Simulation summary

MoN$_{2}$Zn(11$\bar{2}$0) slab [P6$_{3}$/mmc], 5.8 Å thick film
functional: HSE06 hybrid DFT
calculated band gap: 0.8 eV

NiBi2 [Pa-3], (001) surface, 9.7 Å film
functional: HISS
calculated band gap: 0.0 eV

Ge$_{2}$O$_{3}$ [R$\bar{3}$]
functional: HSE06 hybrid DFT
calculated band gap: 3.9 eV

Bi$_{2}$OS$_{2}$ [C2/m]
functional: HSE06 hybrid DFT
calculated band gap: 2.1 eV
lab value: Bi2OS2 (P4/nmm): optical gap 0.99 eV (from a Tauc plot that assumes a direct transition, at an unstated temperature, by diffuse reflectance, on a powder)

IrTi$_{3}$ [Immm]
functional: DFT (PBEsol)
calculated band gap: 0.0 eV
lab value: IrTi3 (A15, Pm-3n): band gap 0 eV (a metal, no gap)

CaMgO$_{6}$Ti$_{2}$ [Pmn2$_{1}$]
functional: HSE06 hybrid DFT
calculated band gap: 4.1 eV

CoFe$_{14}$Ni [I4/mmm]
functional: rSCAN
calculated band gap: 0.0 eV

RbLiBr2 [Immm]
functional: sX-LDA
calculated band gap: 4.9 eV